DFT results

Hg3Zn3S5Se (P3m1) was studied in optB88-vdW+U, where its calculated band-gap energy equals 0.00 eV.

LaVO3 (R-3c) (on the lattice of LaNiO3) was studied in r2SCAN, where its calculated band-gap energy equals 0.00 eV. As measured, unstrained LaVO3 (perovskite, Pnma) has an optical gap of 1.0 eV (approximate value).

NbAsO5 (Cc) was studied in PBE, where its calculated band-gap energy equals 1.95 eV.

Within HSE06@PBE, ordered Ge2.5Si0.5N4 (Pm) (at 5 GPa) is found to have a calculated band-gap energy of 3.87 eV.

ordered Ga0.5Al0.5N (P3m1) (-3.6% biaxial strain in the (0001) plane) was studied in PBE, where its calculated band-gap energy equals 2.60 eV.

Within PBE+SOC, Ag3Cu4Al3 (P3m1) is found to have a calculated band-gap energy of 0.00 eV.

Within WC, L12 LaTl3 (Pm-3m) is found to have a calculated band-gap energy of 0.00 eV. When LaTl3 (Pm-3m) is measured, the band gap is 0 eV (AuCu3 type, a metal, no gap).

Within GW (G₀W₀@PBE), wurtzite GaP (P63mc) is found to have a calculated band-gap energy of 2.02 eV. Experimentally, GaP (P63mc) has a band gap of 2.19 eV (nanostructure, film, 10 K, photoluminescence excitation).